Formula & Symmetry & System & Method & Cell volume per atom [Å^3/atom] & observed \\
\hline
FeLa$_{2}$LiO$_{6}$ & R$\bar{3}$ & -1.2% biaxial strain parallel to (0001) & CHGNet 0.3.0 (machine-learned potential) & 11.6 & - \\
Ni$_{3}$PdGe$_{4}$ & Pm & under 4.5 GPa pressure & PBE & 14.0 & - \\
barium indium niobate (Ba$_{2}$InNbO$_{6}$) & P4/mmm & under 3 GPa pressure & PET-OMat-S (machine-learned potential) & 14.7 & - \\
AlGaSb$_{2}$ & Cm & +1% biaxial strain parallel to (001) & PET-OMAD-S (machine-learned potential) & 23.1 & - \\
AuAlSSe & P3m1 & - & PBE+D3(BJ) & 23.3 & - \\
ZnMg$_{3}$O$_{4}$ & Cmmm & - & r2SCAN & 9.4 & - \\
RuSc$_{3}$C$_{4}$ & Immm & - & PBEsol & 11.2 & volume = 11.51 Å³/atom (293 K, diffraction) \\
trigonal tellurium & - & +3.6% biaxial strain parallel to (0001) & LDA & 32.3 & unstrained Te (P3121): volume = 33.99 Å³/atom (diffraction) \\
MoWO$_{6}$ & Pmm2 & - & PET-OMat-S (machine-learned potential) & 14.3 & - \\
Cd$_{3}$SeTe$_{2}$ & I$\bar{4}$m2 & uniaxial strain ε = -1.2% along [100] & PET-OMAD-S (machine-learned potential) & 32.0 & - \\
Ta$_{2}$LaYO$_{8}$ & C2 & - & MACE-MPA-0 (machine-learned potential) & 13.3 & - \\
TiBa$_{2}$Si$_{2}$O$_{8}$ & P4bm & +1.5% biaxial strain parallel to (001) & r2SCAN & 14.9 & unstrained TiBa2Si2O8 (P4bm): volume = 16.17 Å³/atom (diffraction) \\
TiSi$_{2}$O$_{6}$ & C2 & - & PBEsol & 14.6 & - \\
NiLa$_{2}$SiS$_{6}$ & P4/mmm & - & PET-OMat-S (machine-learned potential) & 19.3 & - \\
PdNi3 & C2/m & +1.6% uniaxial strain along [001] & MEAM (force field) & 12.1 & - \\
SbGaAs2 & P3m1 & - & PBE+D3(BJ) & 27.8 & - \\